| crystal | symmetry | case | theory | remark | result | experiment |
|---|---|---|---|---|---|---|
| Co₂PtNi | P4/mmm | - | OFR2 | doubtful: it includes the strain energy of another functional's geometry | formation energy -0.07 eV/atom | - |
| BiAlF₆ | R3̄ | - | HSE06+BSE | - | median energy of the optical transitions 8.931 eV | - |
| Co₂NiAl₅ | R3̄m | - | r2SCAN meta-GGA | - | net magnetic moment 0.47 μB/atom | - |
| S8O | Pca21 | at 4 GPa | r2SCAN+D3(BJ) | - | volume 19.3 Å³/atom | S8O (Pca21) at ambient pressure: volume 23.66 Å³/atom (diffraction) |
| MnFe₅Pd₂ | Pmmm | +2% biaxial strain in (001), no Poisson relaxation | DFT (PBEsol) | - | density of states within about 0.2 eV of the Fermi level 0.813 states/eV per atom; spin polarisation near the Fermi level -54.64 %; largest spin moment on one atom 3.454 μB; energy relative to the unstrained cell 10.75 meV/atom; mean in-plane stress, positive in tension 6.661 GPa | - |
| LaAl₂Si₂ | P3̄m1 | - | r2SCAN meta-GGA | - | volume 21.7 Å³/atom | - |
| GdMnSi | P4/nmm | under biaxial strain of +0.5% in the (100) plane | PBEsol+DMFT | - | largest lasting moment of a d shell in the paramagnet 1.948 μB; largest instantaneous moment of a d shell 2.625 μB | - |
| L10 FeNi | P4/mmm | external pressure of 8 GPa | DFT-LDA | - | net magnetic moment 1.52 μB/atom | FeNi (alloy, Fm-3m) at ambient pressure: saturation moment per atom 1.64 μB (magnetic induction) |
| MgLi₂SiS₄ | I4̄2m | - | N12 | - | mean electron effective mass 0.55 m_e | - |
| Si₂SSe₃ | C2/m | C2/m site ordering, fraction of unlike pairs = 50% | HSE06+D3 | - | density 3.087 g/cm³; mean distance to the nearest neighbour 2.203 Å; lattice constant a 11.98 Å; lattice constant b 5.767 Å; lattice constant c 11.93 Å; β of the conventional cell 121.9 ° | - |
| MnFe4Pt3Co4 | Pmmm | - | r2SCAN meta-GGA | - | volume 12.9 Å³/atom | - |
| AlB₄N₅ | I4̄m2 | under biaxial strain of -1% in the (100) plane | r2SCAN meta-GGA | - | volume 6.6 Å³/atom | - |